compound, space group, case, measured, functional, remark, volume [Å³ per atom]
fluorite-type PtSn₂, -, "biaxial ε_∥ = -1.5%, (111) plane", unstrained PtSn2 (Fm-3m): volume 22.25 Å³/atom (diffraction), DFT (r2SCAN), -, 22.5
Nb₄Co₃, P6/mmm, -, -, DFT-LDA, -, 13.8
HgInPb, C2/m, -, -, WC, -, 27.0
PdAuGa₂, P4/mmm, -, -, hybrid DFT (HSE06), -, 15.7
NbAu2, Immm, -, NbAu2 (P6/mmm): volume 16.69 Å³/atom (diffraction), DFT (PBEsol), -, 16.8
Cu₃In, Fm3̄m, -, -, r2SCAN+SOC, -, 13.8
RuNi₂Cu₃, Pm, "biaxial ε_∥ = +1%, (010) plane", -, DFT (r2SCAN), -, 11.7
ordered Cd₀.₅Hg₀.₅S₀.₇₅Se₀.₂₅, Pm, "biaxial ε_∥ = -2.25%, (010) plane", -, DFT (PBEsol), -, 25.4
SrCa₂MoN₄, Pmn2₁, -, -, DFT (PBEsol), -, 17.1
FeCo2Al3, P4/mmm, -, -, DFT-LDA, doubtful, 11.0
Mg₃Pd₄Ga₂, P3̄m1, "biaxial ε_∥ = -2.4%, (0001) plane", -, SOGGA, -, 14.6
NaRuFeP₂, F222, I4̄m2 atomic arrangement, -, DFT (PBEsol), doubtful: it relaxed to a cell whose proportions differ from the given one's by over 8%, 14.3
C5H4N2O3S2, P-1, -, "volume 11.38 Å³/atom (293 K, diffraction)", r2SCAN+D3(BJ)-ATM, -, 10.9
TaAs, I4₁md, -, -, PET-OMAD-S (machine-learned potential), -, 17.1
Cr₃C₂, P4/mbm, "biaxial ε_∥ = +1%, (110) plane", unstrained Cr3C2 (Pnma): volume 8.98 Å³/atom (diffraction), DFT (r2SCAN), -, 8.5
Ba₃Y₂MoO₉, P3̄m1, -, -, hybrid DFT (HSE06), -, 15.4
AlAg₂Cu₅, C2/m, -, -, DFT (PBEsol), -, 13.1
MnNi6Mg, P-6m2, -, -, DFT (PBEsol), -, 11.2
LaPtSi2, Cmcm, -, -, rev-vdW-DF2, -, 19.8
V₄AgAuS₈, Cm, -, -, DFT (PBEsol), -, 18.5
Pb₃CdS₄, P4̄3m, -, -, AM05, -, 33.2
monoclinic tetrathiafulvalene (C₆H₄S₄), -, P = 6 GPa, "C6H4S4 (P21/c) at ambient pressure: volume 13.85 Å³/atom (98 K, diffraction)", rVV10, -, 11.1
Sr₂PtZn, R3m, -, -, DFT (r2SCAN), -, 33.2
K₂PdHg₂Cl₈, C2/m, -, -, SevenNet-l3i5 (machine-learned potential), -, 30.1